Simulation summary

crystal  symmetry  case  method  remark  result  observed
Heusler SnTiPd2  Fm-3m  -  MACE-MPA-0 (a learned potential that was trained on PBE), at its own relaxed structure and not DFT's  -  volume per atom 16.9 Å³/atom  -
tetragonal BiOCl  P4/nmm  -  r2SCANh  -  highest phonon frequency as q → 0 including the nonanalytic term 552 1/cm  -
cubic perovskite barium stannate  -  r2SCAN-optimized structure  an optimally tuned hybrid with spin-orbit coupling  -  calculated band gap 3.12 eV  band gap 3.15 eV (powder, diffuse reflectance)
CaAl2Si2O7(OH)2·H2O  Cmcm  -  vdW-DF-cx  -  calculated band gap 5.32 eV  -
full-Heusler SnMnRh2  -  -  AM05  in its own antiferromagnetic order  net magnetization 0.00 μB per atom  saturation moment per atom 0.775 μB (L21, spontaneous magnetisation at 4.2 or 5 K)
SrGeO3  Pm-3m  -  r2SCAN+D3  -  formation energy from the elements -2.51 eV atom⁻¹  -
Sr2Si5N8  Pmn21  -  MS2  -  formation energy from the elements -1.23 eV atom⁻¹  -
NaCl-type samarium monotelluride  -  4f in valence  HSE06  -  B0 34 GPa  bulk modulus 40 GPa
calcium metavanadate (CaV2O6)  C2/m  -  rev-vdW-DF2  -  formation energy from the elements -2.75 eV atom⁻¹  formation enthalpy -2329 kJ/mol (298 K, Kubaschewski's thermochemical tables)
ytterbium (Yb)  Fm-3m  -  PBEsol  -  compressional wave velocity vp 2.04 km s⁻¹; transverse acoustic velocity 1.14 km s⁻¹; TD 103 K  Yb (fcc, Fm-3m): longitudinal speed of sound 1.82 km/s; Yb (phase not stated): Debye temperature 118 K (low-temperature limit)
MnP-type chromium arsenide  -  -  revPBE  -  volume per atom 16.2 Å³/atom  volume 15.57 Å³/atom (diffraction)
Cr5B3  I4/mcm  -  optB88-vdW  -  net magnetization 0.00 μB per atom  -
cubic perovskite europium titanate  -  -  r2SCAN  -  unit-cell parameter a 3.907 angstrom  a = 3.905 Å (cubic perovskite)
aluminum antimonide (AlSb)  -  -  BEEF-vdW  -  single-crystal elastic constant C33 75.2 GPa; single-crystal elastic constant C44 36.6 GPa; single-crystal elastic constant C66 36.6 GPa  C44 40.76 GPa (single crystal, 298 K)
α-Al2O3  R-3c  -  BLYP  -  rigidity modulus μ of the isotropic aggregate 140 GPa; aggregate Young's modulus 347 GPa; aggregate Poisson's ratio 0.241; single-crystal elastic constant C11 439 GPa; single-crystal elastic constant C12 145 GPa; single-crystal elastic constant C13 97.4 GPa  shear modulus 163 GPa (ceramic, pore-free), Young's modulus 379 GPa (ceramic, 99.5% alumina), Poisson's ratio 0.22 (α), C11 496.5 GPa (corundum), C12 160 GPa (sapphire (corundum), 298 K), C13 114 GPa (sapphire, single crystal)
Ru3Ba4O10  Cmce  -  revPBE+D3  -  formation energy from the elements -1.89 eV atom⁻¹  -
chromium (Cr)  Im-3m  -  vdW-DF3-opt2  -  rigidity modulus μ of the isotropic aggregate 130 GPa; aggregate Young's modulus 327 GPa; aggregate Poisson's ratio 0.254; single-crystal elastic constant C11 481 GPa; single-crystal elastic constant C12 91.8 GPa; single-crystal elastic constant C13 91.8 GPa  shear modulus 115 GPa (handbook value), Young's modulus 289 GPa (293 K), Poisson's ratio 0.21 (polycrystal, 295 K), C11 339.8 GPa (bcc, 298 K), C12 67.8 GPa (bcc, single crystal, 298 K, adiabatic)
titanium silicon carbide MAX phase  -  -  vdW-DF2  -  unit-cell parameter a 3.138 angstrom; c-axis length 17.906 angstrom  a = 3.067 Å
orthoferrite SmFeO3  Pnma  -  LDA  4f moments left out  net magnetization 0.48 μB per atom  saturation moment per atom 0.0082 μB (orthoferrite, in a saturating field, weak ferromagnetic moment of canted antiferromagnet)
β-potassium hexafluoroaluminate  -  -  LDA  -  volume per atom 14.0 Å³/atom  -
cadmium antimonide (CdSb)  Pbca  structure relaxed with r2SCAN+rVV10  G0W0 from r2SCAN, plus r2SCAN's shift by spin-orbit coupling  -  calculated minimum direct band gap 0.71 eV  -
A15 PbNb3  -  -  RPBE  -  unit-cell parameter a 5.404 angstrom  a = 5.27 Å (Cr3Si type)
In5CoCe  P4/mmm  -  vdW-DF3-opt2  -  net magnetization 0.13 μB per atom  -
LaOs2  P63/mmc  -  rev-vdW-DF2  -  volume per atom 19.1 Å³/atom  LaOs2 (Fd-3m): volume 19.29 Å³/atom (diffraction)